{"formula": "lanthanum copper oxyselenide (LaCuOSe)", "sg": "P4/nmm", "xc": "PBEsol0", "theoretical smallest direct gap [eV]": 3.355, "expt.": "band gap 2.82 eV (tetragonal, direct)"}
{"formula": "rock-salt scandium(III) nitride", "sg": "Fm-3m", "xc": "MACE-MPA-0 (machine-learned potential)", "formation energy [eV/atom]": -2.0, "expt.": "formation enthalpy -284.5 kJ/mol (single crystal, 298 K)"}
{"formula": "CuAu-I-type Ga2AsSb", "case": "+1.5% uniaxial strain along [001]", "xc": "DFT (PBE)", "energy relative to the unstrained cell [meV/atom]": 0.894}
{"formula": "α-PbO2-type tin(IV) oxide", "xc": "HSE06@PBE", "theoretical band gap [eV]": 2.7, "expt.": "SnO2 (Pbcn): band gap 3.74 eV (film, optical transmission)"}